## TiBr2I2 (Cmmm, orthorhombic), +3.6% shear strain between [001] and [100]
rev-vdW-DF2 results
calculated band gap: 0.20 eV

## ScSb3Se4Te2 (Cm, monoclinic), -3% uniaxial strain along [010]
revPBE0 results
calculated band gap: 1.52 eV

## Cd3S2Te (Cm, monoclinic), +4.5% biaxial strain in the (001) plane
hybrid DFT (HSE06) results
calculated band gap: 1.38 eV

## Ga2TeS (R3m), -3% uniaxial strain along [1-100], other dimensions held
PBEsol+D3(BJ) results
calculated band gap: 0.24 eV

## Hf4Zr2CoBi2 (Amm2, orthorhombic)
SCAN+rVV10 results
calculated band gap: 0.00 eV

## Ba2La2Cu2Se3S3 (Pm, monoclinic)
DFT (r2SCAN) results
calculated band gap: 1.02 eV

## CoCuAl4O8 (F-43m)
DFT (r2SCAN) results
calculated band gap: 0.00 eV

## Mo3Fe (Pm-3n, cubic)
DFT (PBEsol) results
calculated band gap: 0.00 eV

## urea (CH4N2O) (P-421m, tetragonal)
r²SCAN+D3(BJ) results
calculated band gap: 5.63 eV
measured: optical gap 6.18 eV (optical data)

## In5PSb4 (I-4, tetragonal), at 3 GPa
hybrid DFT (HSE06) results
calculated band gap: 0.77 eV

## Zn2SnSe4 (I-42m, tetragonal)
hybrid DFT (HSE06) results
calculated band gap: 1.85 eV

## Ga6AlNSb6 (Imm2, orthorhombic)
DFT (r2SCAN) results
calculated band gap: 0.00 eV

## AlGa3Te3Se (Cm, monoclinic), +1% biaxial strain in the (001) plane
HSE06+D3 results
calculated band gap: 1.31 eV

## ZrMo7 (P4/mmm, tetragonal)
r²SCAN-L results
calculated band gap: 0.00 eV

## Hf3PtS2Se6 (P2/m, monoclinic), +1% uniaxial strain along [010], other dimensions held
rev-vdW-DF2 results
calculated band gap: 0.17 eV

## GaY3N4 (C2/m, monoclinic)
hybrid DFT (HSE06) results
calculated band gap: 1.76 eV

## manganese aluminum (P4/mmm, tetragonal), spins 120° spiral
WC results
calculated band gap: 0.00 eV

## Ba2NiPtSe6 (P-3m1, trigonal)
hybrid DFT (HSE06) results
calculated band gap: 0.00 eV

## barium metaniobate (Pmma, orthorhombic)
MS2 results
calculated band gap: 2.11 eV
measured: BaNb2O6 (C2221): band gap 3.77 eV (powder, diffuse reflectance)

## YScCu2O4 (P-3m1, trigonal), -3.6% biaxial strain in the (0001) plane, other dimensions held
hybrid DFT (HSE06) results
calculated band gap: 3.93 eV

## Ta2Ag3 (I4/mmm, tetragonal), on the lattice of Ta2Cu3
DFT (r2SCAN) results
calculated band gap: 0.00 eV

## Ge3Si3N8 (R3, rhombohedral), +1.5% uniaxial strain along [0001]
GLLB-SC results
calculated band gap: 4.78 eV

## Ti3FePdNi3 (P4mm, tetragonal)
hybrid DFT (HSE06) results
calculated band gap: 0.00 eV

## In2GaAlAs4 (P3m1, trigonal)
B3PW91 results
calculated band gap: 0.94 eV

## SbPS2Se2 (P1, triclinic)
GW (G0W0 from r²SCAN) results
calculated band gap: 1.82 eV

## Ag3Sn5 (Cm, monoclinic)
hybrid DFT (HSE06) results
calculated band gap: 0.00 eV

## Na3CrH6 (C2/m)
PBEsol+DMFT results
calculated band gap: 2.79 eV

## AgMnZnAsTe4 (I-4, tetragonal)
evGW0@r²SCAN results
calculated band gap: 1.37 eV

## Tl4AsP3S8Se8 (C2, monoclinic), on the lattice of In4AsP3S8Se8
DFT (PBEsol) results
calculated band gap: 0.61 eV

## BiSbS3 (C2/m, monoclinic), on the lattice of BiSbSe3
HSE06+D3 results
calculated band gap: 1.47 eV

## SiSe2 (C2221)
TPSS results
calculated band gap: 2.09 eV
measured: SiSe2 (phase not stated): band gap 2.4 eV

## LaScGeN2O2 (P3m1, trigonal)
DD-RSH-CAM results
calculated band gap: 3.01 eV